1. CdAsP [I2_12_12_1]: DFT-r2SCAN Hill-averaged shear modulus GH 25.19 GPa, Young's modulus (Voigt–Reuss–Hill average) 64.25 GPa, enthalpy of mixing ΔH_mix from the I4122 end members CdAs2 and CdP2 19.99 meV per atom, νH 0.275, aggregate compressional wave velocity VP 4.005 km s⁻¹, aggregate shear-wave velocity VS 2.231 km s⁻¹
2. fcc copper: EAM (force field) Hill-averaged shear modulus GH 46.16 GPa, Young's modulus (Voigt–Reuss–Hill average) 124.7 GPa, elastic stiffness c11 167.4 GPa, elastic stiffness c12 124.5 GPa, elastic stiffness c44 76.58 GPa, νH 0.350 [observed: shear modulus = 45.5 GPa (polycrystal, 291 K, worked, oscillation method), Young's modulus = 117 GPa (fcc), C11 = 169 GPa, C12 = 122.5 GPa (fcc, single crystal, listed beside 0 K calculations), C44 = 75.4 GPa (cubic, single crystal, 298 K), Poisson's ratio = 0.34 (fcc, 298 K)]
3. InAl2PAs2 [Cm]: DFT-PBEsol Hill-averaged shear modulus GH 36.63 GPa, Young's modulus (Voigt–Reuss–Hill average) 93.73 GPa
4. ScInGeSiO7 [P1]: MACE-MPA-0 (machine-learned potential) Hill-averaged shear modulus GH 54.55 GPa, Young's modulus (Voigt–Reuss–Hill average) 144.7 GPa, frequency of the highest optical mode at Γ in the computed cell 1004 cm^-1, enthalpy of mixing ΔH_mix from the Cm end members In2GeSiO7 and Sc2GeSiO7 9.720 meV per atom, νH 0.326, aggregate compressional wave velocity VP 6.905 km s⁻¹
5. HfTiO4 [Pmc21]: MACE-MPA-0 (machine-learned potential) (remark: doubtful) Hill-averaged shear modulus GH 26.63 GPa, Young's modulus (Voigt–Reuss–Hill average) 74.03 GPa, νH 0.390, aggregate compressional wave velocity VP 5.927 km s⁻¹, aggregate shear-wave velocity VS 2.517 km s⁻¹, Debye temperature (elastic) 316.8 K
6. Ga2Al2GeO8 [C2/m]: MACE-MPA-0 (machine-learned potential) Hill-averaged shear modulus GH 86.31 GPa, Young's modulus (Voigt–Reuss–Hill average) 218.2 GPa
7. Hf2ZrW3N6 [P3]: MACE-MPA-0 (machine-learned potential) Hill-averaged shear modulus GH 50.89 GPa, Young's modulus (Voigt–Reuss–Hill average) 142.7 GPa, frequency of the highest optical mode at Γ in the computed cell 542.4 cm^-1, enthalpy of mixing ΔH_mix from the P3 end members ZrWN2 and HfWN2 -6.075 meV per atom, νH 0.402
8. Sc8AlGaN10 [R-3m]: SevenNet-l3i5+D3(BJ) (machine-learned potential) Hill-averaged shear modulus GH 119.1 GPa, Young's modulus (Voigt–Reuss–Hill average) 300.6 GPa, elastic stiffness c11 382.6 GPa, elastic stiffness c12 139.7 GPa, elastic stiffness c13 108.1 GPa, elastic stiffness c33 417.5 GPa
9. In2Al5GaAs5N3 [Pm]: PET-MAD-S 1.6 (machine-learned potential) Hill-averaged shear modulus GH 47.82 GPa, Young's modulus (Voigt–Reuss–Hill average) 121.8 GPa, frequency of the highest optical mode at Γ in the computed cell 690.1 cm^-1, enthalpy of mixing ΔH_mix from the Pm end members In2Ga6As5N3 and In2Al6As5N3 1.233 meV per atom, νH 0.273, HV (empirical estimate) 7.221 GPa
10. In2AlGaO6 [Cm]: MACE-MPA-0+D3(BJ) (machine-learned potential) Hill-averaged shear modulus GH 59.43 GPa, Young's modulus (Voigt–Reuss–Hill average) 155.9 GPa, frequency of the highest optical mode at Γ in the computed cell 739.1 cm^-1, enthalpy of mixing ΔH_mix from the C2/m end members InGaO3 and InAlO3 6.554 meV per atom, νH 0.312, aggregate compressional wave velocity VP 6.168 km s⁻¹
11. RuNiSi2 [P2_1]: MACE-MPA-0 (machine-learned potential) Hill-averaged shear modulus GH 85.28 GPa, Young's modulus (Voigt–Reuss–Hill average) 223.9 GPa, νH 0.313, aggregate compressional wave velocity VP 6.517 km s⁻¹, aggregate shear-wave velocity VS 3.403 km s⁻¹, Debye temperature (elastic) 492.8 K
12. K4SeS [P4/mmm]: DFT (LDA) Hill-averaged shear modulus GH 9.87 GPa, Young's modulus (Voigt–Reuss–Hill average) 25.76 GPa, νH 0.305, aggregate compressional wave velocity VP 3.954 km s⁻¹, aggregate shear-wave velocity VS 2.096 km s⁻¹, Debye temperature (elastic) 217.6 K
13. Fe5Co2MnPtNi [Pm]: MACE-MPA-0 (machine-learned potential) Hill-averaged shear modulus GH 55.44 GPa, Young's modulus (Voigt–Reuss–Hill average) 149.8 GPa, frequency of the highest optical mode at Γ in the computed cell 249.9 cm^-1, νH 0.351, aggregate compressional wave velocity VP 5.006 km s⁻¹, aggregate shear-wave velocity VS 2.400 km s⁻¹
14. MgY2GeSb [Pmc21]: PET-MAD-S 1.6 (machine-learned potential) Hill-averaged shear modulus GH 22.40 GPa, Young's modulus (Voigt–Reuss–Hill average) 57.99 GPa, frequency of the highest optical mode at Γ in the computed cell 228.2 cm^-1, enthalpy of mixing ΔH_mix from the P4/mbm end members MgY2Ge2 and MgY2Sb2 42.15 meV per atom
15. VMoN2 [P3m1]: PET-OMat-S (machine-learned potential) Hill-averaged shear modulus GH 229.8 GPa, Young's modulus (Voigt–Reuss–Hill average) 563.6 GPa, elastic stiffness c11 606.8 GPa, elastic stiffness c12 190.8 GPa, elastic stiffness c13 183.2 GPa, elastic stiffness c33 779.2 GPa
16. ordered Hf0.2Ti0.8N [R-3m]: GFN1-xTB (tight binding) Hill-averaged shear modulus GH 109.0 GPa, Young's modulus (Voigt–Reuss–Hill average) 281.5 GPa, elastic stiffness c11 375.5 GPa, elastic stiffness c12 159.2 GPa, elastic stiffness c13 146.4 GPa, elastic stiffness c33 362.4 GPa [observed: Hf0.2Ti0.8N (alloy, Fm-3m): Young's modulus = 447 GPa (film, Berkovich nanoindentation)]
17. Mg2Zn2STe3 [Cm]: PET-OMAD-S (machine-learned potential) Hill-averaged shear modulus GH 17.68 GPa, Young's modulus (Voigt–Reuss–Hill average) 46.91 GPa
18. ScBiAl2O6 [R3]: MACE-MPA-0 (machine-learned potential) Hill-averaged shear modulus GH 86.04 GPa, Young's modulus (Voigt–Reuss–Hill average) 216.3 GPa, frequency of the highest optical mode at Γ in the computed cell 704.8 cm^-1, enthalpy of mixing ΔH_mix from the R3c end members BiAlO3 and ScAlO3 36.13 meV per atom, νH 0.257, aggregate compressional wave velocity VP 6.511 km s⁻¹
19. BaSrHfTiO6 [Pmmm]: MACE-MPA-0+D3(BJ) (machine-learned potential) Hill-averaged shear modulus GH 102.3 GPa, Young's modulus (Voigt–Reuss–Hill average) 256.1 GPa, frequency of the highest optical mode at Γ in the computed cell 773.5 cm^-1, νH 0.252, aggregate compressional wave velocity VP 6.733 km s⁻¹, aggregate shear-wave velocity VS 3.877 km s⁻¹
20. NaLiNb2O6 [R3]: PW91 Hill-averaged shear modulus GH 42.09 GPa, Young's modulus (Voigt–Reuss–Hill average) 110.8 GPa, νH 0.317, aggregate compressional wave velocity VP 5.969 km s⁻¹, aggregate shear-wave velocity VS 3.092 km s⁻¹, Debye temperature (elastic) 453.1 K
21. CeNi2SiGe [I4mm]: DFT-PBE Hill-averaged shear modulus GH 53.26 GPa, Young's modulus (Voigt–Reuss–Hill average) 139.9 GPa, elastic stiffness c11 203.4 GPa, elastic stiffness c12 76.98 GPa, elastic stiffness c13 94.94 GPa, elastic stiffness c33 187.8 GPa
22. hawleyite (cadmium sulfide): PET-OMat-S (machine-learned potential) Hill-averaged shear modulus GH 18.52 GPa, Young's modulus (Voigt–Reuss–Hill average) 49.81 GPa, elastic stiffness c11 67.75 GPa, elastic stiffness c12 46.38 GPa, elastic stiffness c44 26.77 GPa, νH 0.345 [observed: CdS (P63mc): Young's modulus = 45 GPa, Poisson's ratio = 0.38; CdS (hexagonal, P63mc): shear modulus = 15 GPa (293 K, polycrystal average from single-crystal data)]
23. TaNb3 [Fm-3m]: PET-MAD-S 1.6 (machine-learned potential) Hill-averaged shear modulus GH 16.99 GPa, Young's modulus (Voigt–Reuss–Hill average) 48.51 GPa, elastic stiffness c11 137.3 GPa, elastic stiffness c12 98.90 GPa, elastic stiffness c44 15.66 GPa, νH 0.428
24. Ru3Ni [Cmc2_1]: MACE-MPA-0 (machine-learned potential) Hill-averaged shear modulus GH 146.6 GPa, Young's modulus (Voigt–Reuss–Hill average) 378.7 GPa
25. LuZrPt3Au [Cm]: SevenNet-l3i5 (machine-learned potential) Hill-averaged shear modulus GH 46.06 GPa, Young's modulus (Voigt–Reuss–Hill average) 125.3 GPa, frequency of the highest optical mode at Γ in the computed cell 175.4 cm^-1
26. SrZrPd2Sb2 [R3m]: DFT-PBEsol Hill-averaged shear modulus GH 37.15 GPa, Young's modulus (Voigt–Reuss–Hill average) 95.40 GPa, elastic stiffness c11 146.8 GPa, elastic stiffness c12 63.13 GPa, elastic stiffness c13 47.91 GPa
27. W3S4Se2 [Cm]: GFN1-xTB (tight binding) Hill-averaged shear modulus GH 43.05 GPa, Young's modulus (Voigt–Reuss–Hill average) 104.8 GPa, νH 0.217
28. Fe3Co4 [I4mm]: MACE-MPA-0 (machine-learned potential) Hill-averaged shear modulus GH 89.24 GPa, Young's modulus (Voigt–Reuss–Hill average) 233.1 GPa, elastic stiffness c11 267.1 GPa, elastic stiffness c12 173.7 GPa, elastic stiffness c13 170.5 GPa, elastic stiffness c33 244.1 GPa
29. Sn3PtSe2S6 [R-3m]: PET-OMat-S (machine-learned potential) Hill-averaged shear modulus GH 24.13 GPa, Young's modulus (Voigt–Reuss–Hill average) 60.12 GPa, elastic stiffness c11 67.31 GPa, elastic stiffness c12 21.56 GPa, elastic stiffness c13 22.20 GPa, elastic stiffness c33 92.14 GPa
30. ordered Mg0.5Zn0.5O [P4/mmm]: DFT-PBE Hill-averaged shear modulus GH 88.18 GPa, Young's modulus (Voigt–Reuss–Hill average) 223.3 GPa, frequency of the highest optical mode at Γ in the computed cell 483.4 cm^-1, enthalpy of mixing ΔH_mix from the Fm-3m end members ZnO and MgO -5.248 meV per atom, νH 0.266, aggregate compressional wave velocity VP 7.371 km s⁻¹
31. MgCdZnS3 [Cmc2_1]: SevenNet-l3i5 (machine-learned potential) Hill-averaged shear modulus GH 19.73 GPa, Young's modulus (Voigt–Reuss–Hill average) 53.08 GPa, frequency of the highest optical mode at Γ in the computed cell 349.2 cm^-1
32. TiVGeSi3 [C2]: PET-MAD-S 1.6 (machine-learned potential) Hill-averaged shear modulus GH 119.6 GPa, Young's modulus (Voigt–Reuss–Hill average) 281.1 GPa